First-principles data

According to r2SCAN, a freestanding sheet of copper(II) fluoride has a magnetization M of 0.33 μB/atom.
According to B3LYP, ScAlN₂ (#123) (uniaxially strained by -1% along [100]) has a computed energy gap of 2.23 eV.
At the PBE level, WCoAs₈ (#163) shows a magnetization M of 0.00 μB/atom.
According to revTPSS, Na₅CoSO₂ (#123) has a largest single-site spin moment (m_max) of 1.764 μ_B.
In the lab, Ga4PAs3 (alloy, F-43m) shows a band gap of 1.72 eV (film, photoluminescence). According to PW91, Ga₄PAs₃ (#156) (pressurized to 1.5 GPa) has a computed direct gap E_g,dir of 0.518 eV.
According to r2SCAN, In2Al2AsSb3 (Imm2) (at 0.5 GPa) has a near-Fermi-level density of states (DOS, window half-width ≈ 0.2 eV) of 0.442 states/eV per atom.
At the PBE+D3(BJ) level, MoPI (P-6m2) (at 6 GPa) shows a volume of 18.5 Å³/atom.
According to PBE+D3(BJ), Rb3GaP2 (C2/c) has an average electron effective mass of 0.32 m_e.